Computed values

| compound | symmetry | system | method | result | measured |
|---|---|---|---|---|---|
| ScSeCl | P3m1 | temperature: 600, doping: 21 | a relaxation time of 10 fs in r²SCAN with spin-orbit coupling | doping-optimized n-type power factor at 600 K for a 10 fs scattering time 69.6 μW/(cm K²); (S²σ)_max for hole doping (CRTA, τ = 10 fs, T = 600 K) 23.0 μW/(cm K²) | - |
| Cl | Cmce | - | r²SCAN+D3 | E_f -0.18 eV/atom | - |
| TcP3 | Pnma | - | r2SCAN | density ρ 5.14 g/cm3; E_coh per atom 4.63 eV/atom | - |
| Li5Pt2 | Ibam | - | r²SCAN+rVV10 | signed spin polarisation of the current (majority +, minority −) 0.0 %; rms group velocity of electrons at the Fermi energy 6.29 10⁵ m/s; minimum directional plasma frequency 4.41 eV; ρλ product 15.6 10⁻¹⁶ Ω m²; ρ × λ (best axis) 14.3 10⁻¹⁶ Ω m²; product of bulk resistivity and mean free path along the least favourable axis 17.8 10⁻¹⁶ Ω m² | - |
| Ta2HSe4 | R3m | - | r2SCAN | density ρ 7.97 g/cm3; energy above the lowest-energy combination of other phases 1 meV/atom; E_coh per atom 4.94 eV/atom; electronic density of states at the Fermi level N(EF) 0.20 per eV per atom | - |
| HB4O5F3 | P2_1 | - | r2SCAN | V/N 8.7 Å³ per atom | - |
| Cs3AgGe4 | P-4m2 | - | r2SCAN | E_f -0.22 eV/atom | - |
| PbHgI4 | P1 | - | r²SCAN+rVV10 | V/N 41.4 Å³ per atom | - |
| In2(CN2)3 | C2/m | - | HSE06 | theoretical min. direct gap 3.68 eV | - |
| Ba3InSe4Cl | I4/mcm | - | r²SCAN+rVV10 | V/N 30.6 Å³ per atom | volume = 30.39 Å³/atom (153 K, diffraction) |
| ScZr | Fd-3m | - | PBEsol | thermal pressure coefficient at 300 K (PBEsol) 2.08 MPa/K; magnitude of the PBEsol isochoric thermal pressure coefficient γV at 300 K 2.08 MPa/K | - |
| Cs3CuTiSe4 | P2/c | temperature: 300 | r2SCAN | r2SCAN Boltzmann-transport lattice thermal conductivity κl along the best-conducting direction at 300 K 0.50 W/(m K); 300 K lattice thermal conductivity (LTC) in the lowest-κ direction from r2SCAN Boltzmann transport calculations 0.19 W/(m K); κL,max/κL,min at 300 K (r2SCAN, BTE) 2.58; isotopically pure average lattice thermal conductivity at 300 K (r2SCAN, BTE) 0.34 W/(m K); average frequency-normalised phonon broadening at 300 K at the r2SCAN level 6.2 %; relative coherence contribution to the lattice thermal conductivity at 300 K (r2SCAN) 30 % | - |
| BaSnS2 | Cc | - | DD-RSH-CAM with spin-orbit coupling | theoretical excess of the smallest direct bandgap over the fundamental bandgap at the DD-RSH-CAM level 0.09 eV | - |
| Th2(CN2)N2 | Cmce | - | r2SCAN | V/N 14.7 Å³ per atom | - |
| ThSnSe | P4/nmm | - | PBEsol, harmonic | lowest non-acoustic phonon frequency at Γ using the PBEsol functional (negative values denote imaginary modes) 64 cm⁻¹; PBEsol wavenumber of the highest mode at q = 0 with no LO-TO correction 169 cm⁻¹; lowest phonon frequency at cell-doubling q-points (PBEsol, negative if imaginary) 34 cm⁻¹; PBEsol frequency of the most unstable phonon mode (negative, or 0 if no mode is unstable) 0 cm⁻¹; ω_max (PBEsol phonons) 171 cm⁻¹; average phonon wavenumber in GGA-PBEsol 120 cm⁻¹ | - |
| RaAgAu | I4_1md | - | r2SCAN | V/N 31.0 Å³ per atom | - |